Simulation summary

According to MACE-MPA-0 (machine-learned potential), ZrCo5 [F-43m] has a V/N of 13 Å³/atom. At the DFT-PBEsol level, Li10SiP2Se12 [P42mc] (uniaxial strain ∥ [100]: +1%) shows a V/N of 22 Å³/atom. At the DFT-PBEsol level, Ti5CrMn6 [Immm] (uniaxial strain ∥ [010]: +3%) shows a V/N of 12 Å³/atom. According to DFT-PBEsol, Hf6NiGa2 [P-62m] has a V/N of 19 Å³/atom. According to DFT-PBEsol, Y5ScIn2O2 [Amm2] has a V/N of 21 Å³/atom. According to HSEsol, GaSiP [R3m] has a V/N of 20 Å³/atom. At the rVV10 level, C3H9ISn [P21/m] shows a V/N of 13 Å³/atom. According to DFT-PBEsol, Ag3BiSe4 [Pc] has a V/N of 27 Å³/atom. At the DFT-r2SCAN level, TaRu2In [Fm-3m] shows a V/N of 16 Å³/atom. As measured, unstrained TiIr (P4/mmm) has a volume of 15.21 Å³/atom (diffraction). According to HSEsol, TiIr [P4/mmm] (+1.6% uniaxial strain along [110]) has a V/N of 14 Å³/atom. At the DFT-r2SCAN level, Mg2LaRh [Cmcm] (remark: doubtful: it relaxed to a cell whose proportions differ from the given one's by over 8%) shows a V/N of 23 Å³/atom. At the DFT-PBEsol level, YPd4Cu2Si [R-3m] shows a V/N of 15 Å³/atom. At the DFT-r2SCAN level, MnRu3 [Pmmn] (-2.4% equibiaxial strain in (001)) shows a V/N of 12 Å³/atom. According to MACE-MPA-0 (machine-learned potential), Nb2AuC [P63/mmc] (+2% equibiaxial strain in (11-20)) has a V/N of 15 Å³/atom. According to MACE-MPA-0 (machine-learned potential), KFeP [P4/nmm] (at 1.5 GPa) has a V/N of 24 Å³/atom. At the DFT-PBEsol level, TaNb3Co4P4 [Pm] (at a pressure of 9 GPa) shows a V/N of 12 Å³/atom.